Task: estimate the PBE result for MnIn2O4 (Fd-3m) (+1.5% biaxial strain in the (001) plane, other dimensions held).
Answer: theoretical smallest direct gap 0.185 eV

Task: estimate the r2SCAN+D3(BJ) result for NbW3S7Se (P3m1, no. 156).
Answer: formation energy -0.99 eV per atom

Q: What does rev-vdW-DF2 give for Hg2SSe (Amm2, no. 38)?
A: The volume is 23.8 Å³ per atom.

Q: What does PBEsol give for Mg6ZnO7 (R-3m, no. 166)?
A: The lattice constant a is 2.985 Å, the lattice constant c is 51.11 Å, the density is 4.083 g/cm³ and the mean distance to the nearest neighbour is 2.105 Å.

Q: What does PBE give for In2AlN3 (P3m1) (-2% biaxial strain in the (0001) plane)?
A: The volume is 13.8 Å³ per atom.

Task: estimate the LDA result for CSi3 (P-4m2, no. 115).
Answer: lowest optical phonon at the zone centre (negative if imaginary) 191.6 cm⁻¹

Q: What does PBE give for Mn4CoB2P (I4/mcm, no. 140)?
A: The net magnetic moment is 1.15 μB per atom.

Q: What does PBEsol give for NaCdSb (P4/nmm)?
A: The theoretical band gap is 0.15 eV.

Task: estimate the WC result for AgCl (silver chloride) (Pm-3m, no. 221).
Answer: energy relative to the rocksalt structure 117.6 meV/atom

Task: estimate the PBE result for cubic calcium titanate.
Answer: formation energy -3.10 eV per atom
Experiment gives CaTiO3 (perovskite, Pnma) a formation enthalpy of -1660.8 kJ/mol (298 K).

Q: What does PBE give for Sr2HfTiO6 (Amm2, no. 38)?
A: The volume is 13.5 Å³ per atom.

Q: What does LDA give for CaCO3 (calcium carbonate) (Pnma, no. 62) ((001)-plane biaxial strain: +1.6%)?
A: The mean electron effective mass is 1.35 electron masses.

Task: estimate the PBEsol result for Cs2TlMnCl6 (Fm-3m, no. 225) (remark: doubtful).
Answer: largest spin moment on one atom 3.686 μB

Q: What does PBE give for Sc4AlGaN6 (C2/m)?
A: The bulk modulus is 206 GPa.

Task: estimate the PBEsol result for PbCaTi2O6 (Pmm2, no. 25) (remark: doubtful).
Answer: mean electron effective mass 0.84 electron masses

Q: What does GW (G₀W₀@PBEsol) give for RbI (rubidium iodide) (Pm-3m, no. 221) (in the unit cell of KI)?
A: The theoretical smallest direct gap is 5.884 eV.
Measurements on unstrained RbI (Fm-3m) find a band gap of 6.37 eV.

Q: What does PBEsol give for SnSiO4 (I41md) (+1.2% biaxial strain in the (001) plane)?
A: The hole mass (harmonic mean over directions) is 1.429 m_e, the energy relative to the unstrained cell is 2.568 meV/atom and the mean in-plane stress, positive in tension is 3.761 GPa.

Task: estimate the WC result for cubic lanthanum titanium trioxide ((001)-plane biaxial strain: -1.2%).
Answer: volume 11.8 Å³ per atom
When unstrained LaTiO3 (Pm-3m) is measured, the volume is 12.05 Å³/atom (diffraction).

Task: estimate the PBE+D3(BJ) result for Ga2TeSe (P-6m2) (P-6m2 order with 35% unlike pairs).
Answer: volume 27.1 Å³ per atom

Task: estimate the PBE result for In3GaO6 (R3).
Answer: mean electron effective mass 0.15 electron masses

Q: What does LDA give for L12 PtNi3 (Pm-3m, no. 221) (8 GPa)?
A: The lowest optical phonon at the zone centre (negative if imaginary) is 172.4 cm⁻¹.

Task: estimate the PBEsol result for TaNb3C4 (Pmm2, no. 25) ((100)-plane biaxial strain: +2.4%).
Answer: density of states within about 0.4 eV of the Fermi level 0.233 states/eV per atom, energy relative to the unstrained cell 26.87 meV/atom and mean in-plane stress, positive in tension 15.19 GPa

Task: estimate the PBEsol result for Y6ZnInC2 (P4/mmm, no. 123).
Answer: density of states within about 0.2 eV of the Fermi level 0.867 states/eV per atom

Task: estimate the r2SCAN result for Pt2Ge (P6_3/mmc, no. 194) (4.5 GPa).
Answer: theoretical band gap 0.00 eV

Q: What does PBEsol give for CuSbC2O6 (R-3, no. 148)?
A: The theoretical band gap is 1.03 eV.

Q: What does MACE-MPA-0 (machine-learned potential) give for zinc-blende tin carbide?
A: The volume is 16.1 Å³ per atom.

Task: estimate the PBEsol result for CuCoNi2Al4 (Pmmm).
Answer: density of states within about 0.2 eV of the Fermi level 0.462 states/eV per atom

Q: What does PBEsol give for Sb3AlN3As (P3m1, no. 156)?
A: The density is 5.980 g/cm³, the mean distance to the nearest neighbour is 2.215 Å, the lattice constant a is 3.185 Å, the lattice constant c is 16.09 Å and the mean distance from the Sb site to its first shell of neighbours is 2.312 Å.

Q: What does PET-OMat-S (machine-learned potential) give for YPb3 (Pm-3m)?
A: The volume is 29.4 Å³ per atom.
Experimentally, it has a volume of 27.89 Å³/atom (diffraction).

Task: estimate the PET-OMAD-S (machine-learned potential) result for PtCoOSe (R3m, no. 160) ((10-10)-plane biaxial strain: -3.6%, cell clamped out of plane).
Answer: energy relative to the unstrained cell 59.65 meV/atom and mean in-plane stress, positive in tension -21.91 GPa

Q: What does LAK give for Ni2SeO (P4/mmm, no. 123) (remark: doubtful)?
A: The net magnetic moment is 0.89 μB per atom.

Task: estimate the PET-OMAD-S (machine-learned potential) result for Li2ZnSnS4 (I-42m, no. 121) (under uniaxial strain of -1.5% in the [100] direction).
Answer: volume 20.7 Å³ per atom